When KTaO3 (Pm-3m) at ambient pressure is measured, the smallest direct gap is 4.15 eV (295 K, spectroscopic ellipsometry). We ran GW (G₀W₀@PBE) on KTO in Pm-3m, no. 221 (at 6 GPa) and found that its calculated smallest valence-to-conduction band gap at the same k-point is 4.044 eV. Experiment gives unstrained ZnSe (zincblende, F-43m) a band gap of 2.7 eV (298 K). We ran WC on zinc blende ZnSe (+3% biaxial strain in the (110) plane) and found that its calculated smallest valence-to-conduction band gap at the same k-point is 0.855 eV. When B2 PdIn is calculated with DFT (PBEsol), the electronic density of states near the Fermi level (within about 0.2 eV) is 0.343 states/eV per atom, the Fermi velocity averaged over the Fermi surface is 10.15 10⁵ m/s, the modulus of rigidity (Hill average) is 33.87 GPa, the Hill-averaged Young's modulus is 93.95 GPa, the elastic modulus C11 is 159.1 GPa and the elastic modulus C12 is 128.2 GPa. We ran SevenNet-0 (machine-learned potential) on HfZrCN in P4/mmm and found that its modulus of rigidity (Hill average) is 128.0 GPa, its Hill-averaged Young's modulus is 328.2 GPa, its elastic modulus C11 is 409.9 GPa, its elastic modulus C12 is 206.6 GPa, its elastic modulus C13 is 131.4 GPa and its elastic modulus C33 is 506.1 GPa. In experiments on BeSe (F-43m), the band gap is 4.2 eV. When zinc-blende BeSe in F-43m is calculated with GW (G₀W₀@PBE), the calculated energy band gap is 3.8 eV. We ran r2SCAN meta-GGA on AlBPSb in P3m1, no. 156 (+0.8% uniaxial strain along [0001]) and found that its cell volume per atom is 20 Å³ per atom. We ran DFT (PBEsol) on NbIr in Pmma, no. 51 (on the lattice of WIr) (remark: doubtful) and found that its Fermi velocity averaged over the Fermi surface is 4.482 10⁵ m/s. Experimentally, SnO2 (P42/mnm) has a highest zone-centre phonon of 779.5 cm⁻¹ (rutile, powder, 80 K, Raman spectroscopy). When cassiterite (tin dioxide) is calculated with rigid-ion Morse (force field) (remark: without LO-TO splitting), the ω_max(Γ) is 857 cm⁻¹. When wurtzite beryllium sulfide is calculated with DFT (PBEsol), the reciprocal of the direction-averaged inverse hole effective mass is 0.573 mₑ, the modulus of rigidity (Hill average) is 65.11 GPa, the Hill-averaged Young's modulus is 159.7 GPa, the elastic modulus C11 is 191.0 GPa and the elastic modulus C12 is 57.65 GPa. We ran DFT (PBEsol) on ordered Hg0.5Zn0.5Se in R3m, no. 160 and found that its volumetric mass density is 6.883 g cm⁻³, its mean nearest-neighbour distance is 2.499 Å, its lattice constant a is 4.154 Å, its c is 20.53 Å and its average of the 4 shortest interatomic distances from the Hg site is 2.627 Å. We ran DFT (PBEsol) on IrRhAl2 in P4/mmm, no. 123 and found that its electronic density of states near the Fermi level (within about 0.2 eV) is 0.295 states/eV per atom, its Fermi velocity averaged over the Fermi surface is 4.522 10⁵ m/s, its modulus of rigidity (Hill average) is 103.2 GPa, its Hill-averaged Young's modulus is 269.3 GPa, its elastic modulus C11 is 385.4 GPa and its elastic modulus C12 is 124.1 GPa. In the lab, V3Si (Pm-3n) shows a bulk modulus of 177 GPa. We ran DFT (PBEsol) on cubic trivanadium silicide and found that its incompressibility is 209 GPa.